DFT results

monoclinic AlGa2As2N (Pm, no. 6) by DFT-PBEsol → density 5.071 g/cm³, mean distance to the nearest neighbour 2.159 Å, lattice constant a 6.424 Å, lattice constant b 3.705 Å, lattice constant c 9.087 Å, β of the conventional cell 90.53 °
monoclinic Zn2GeP2Cl2 (C2, no. 5) by PBE+D3(BJ) → lattice constant a 7.605 Å, lattice constant b 10.58 Å, lattice constant c 5.351 Å, density 3.586 g/cm³, mean distance to the nearest neighbour 2.315 Å, β of the conventional cell 133.7 °
rhombohedral TaCu3TeSe3 (R3m, no. 160) by PET-OMat-S+D3(BJ) (machine-learned potential) → volume 22.3 Å³ per atom
dhcp Pd, neutral single vacancy (Vac_Pd) (site 1 of 2), 36-atom cell, chemical potentials of the pure elements by DFT-PBEsol → defect formation energy 1.43 eV
orthorhombic Ga2S3 (Imm2, no. 44), (100) surface plane, film 3.6 angstroms in thickness by MACE-MPA-0 (machine-learned potential) → surface energy 0.30 J/m²
ScAg2 (I4/mmm) by DFT-PBE → density of states within about 0.2 eV of the Fermi level 0.419 states/eV per atom, mean Fermi velocity 5.032 10⁵ m/s
orthorhombic Zr3NbO8 (Pmm2, no. 25) by DFT-PBE (remark: doubtful) → density of states within about 0.4 eV of the Fermi level 0.298 states/eV per atom
RbKBrI (R3m), neutral Br-on-I antisite, 28-atom cell, from the pure elements by DFT (LDA) → defect formation energy -0.42 eV
hexagonal Bi2ZnAlCu12 (P-6m2, no. 187) by PBE+D3(BJ) → density of states within about 0.4 eV of the Fermi level 0.313 states/eV per atom
monoclinic Hf2Ti3C2N3 (Cm, no. 8) by SCAN → density of states within about 0.4 eV of the Fermi level 0.294 states/eV per atom
GaAlAs2 (Cm) by DFT-PBEsol → volume 22.8 Å³ per atom
CuAu-ordered AlInAs2 (P-4m2, no. 115), neutral As interstitial (As_i), 32-atom cell, chemical potentials of the pure elements by SevenNet-0 (machine-learned potential) → defect formation energy 1.83 eV
trigonal Mo2SSeTe2 (P3m1, no. 156), In replacing Mo (In_Mo) (next to 3 S and 3 Te), site fraction 1/8 by rev-vdW-DF2 → lattice constant a 3.440 Å, lattice constant c 13.24 Å, mean distance from the doped site to its 6 nearest neighbours 2.784 Å, change in volume per atom 3.061 %
PdNi, thin film exposing the (110) face, thickness ≈ 8 Å, indexed as {100} in the underlying cubic cell, Cu substituted for the outermost Ni by DFT-PBE → net moment 0.31 μB per atom
TaMoSe2Te2 (P3m1) by DFT (LDA) → density of states within about 0.4 eV of the Fermi level 0.435 states/eV per atom
rhombohedral Co9MoTa2 (R-3m, no. 166), (0001) surface plane, film 18.4 angstroms in thickness by EAM (force field) → surface energy 2.19 J/m²
Ag4Mg2Ge2Te7S (P1) by PET-MAD-S 1.6+D3(BJ) (machine-learned potential) → bulk modulus 41 GPa
hexagonal GaSe (P-6m2, no. 187), ultrathin sheet, 1 ML by LDA+SOC → ionization potential 6.04 eV [expt.: GaSe (P-6m2): ionisation energy = 5.4 eV (ultraviolet photoemission in ultrahigh vacuum)]
monoclinic AlGa2In3As6 (Cm, no. 8), neutral O interstitial (O_i), 36 atoms per supercell by HSE06+D3(BJ)-ATM (remark: doubtful: the step to a band edge, which was taken from another method's bands, may not hold here) → theoretical widest gap near the Fermi level 0.547 eV, theoretical gap between filled and empty levels 0.547 eV
monoclinic AlSc4N5 (C2/m, no. 12) by PET-OMAD-S (machine-learned potential) → lowest optical phonon at the zone centre (negative if imaginary) 192.5 cm⁻¹
TiGeSi (C2/c) by DFT-PBE → density of states within about 0.2 eV of the Fermi level 0.375 states/eV per atom
Cd2SSe (P4/mmm), (110) surface, 5.5 Å film by WC → theoretical band gap 0.66 eV
orthorhombic Al4InSb5 (Imm2, no. 44) by DFT-PBE → hole mass (harmonic mean over directions) 0.135 m_e, shear modulus (Hill average) 26.76 GPa, Young's modulus (Hill average) 67.39 GPa, Poisson's ratio (Hill average) 0.259, Vickers hardness (empirical estimate) 4.040 GPa
CSi3 (R3m), (11-20) surface, 6.6 Å film by PET-MAD-S 1.6 (machine-learned potential) → surface energy 1.05 J/m²
tetragonal Ni2FeMn (P4/mmm, no. 123), (110) surface plane, film 3.7 angstroms in thickness by SevenNet-0 (machine-learned potential) → surface energy 1.46 J/m²
monoclinic Co3Li4OF8 (Cm, no. 8), Mn replacing Co (Mn_Co) (site 2 of 3), site fraction 1/9 by DFT-r2SCAN (remark: doubtful) → largest spin moment on one atom 3.301 μB
NbC, thin film exposing the (001) face, approximately 9 Å thick by DFT-r2SCAN → density of states within about 0.2 eV of the Fermi level 0.375 states/eV per atom
PbGeSSe (Pmn21) by DFT-PBEsol → lattice constant a 4.024 Å, lattice constant b 11.55 Å, lattice constant c 4.111 Å, density 6.795 g/cm³, mean distance to the nearest neighbour 2.687 Å, shortest distance between two atoms 2.618 Å
monoclinic NbTaY2O8 (C2, no. 5) by HSE06@PBE → theoretical widest gap near the Fermi level 5.682 eV, theoretical gap between filled and empty levels 5.682 eV
InAgYNa, thin film exposing the (110) face, approximately 8 Å thick by DFT-r2SCAN → work function 3.38 eV
black As, ultrathin sheet, 3-layer stack by PBE+D3(BJ) → cleavage energy 0.68 J/m²
rock-salt ScN (Fm-3m), S substituting for N, 3.7% S by DFT-PBE → lattice constant a 4.539 Å, mean distance from the doped site to its 6 nearest neighbours 2.429 Å, change in volume per atom 1.822 %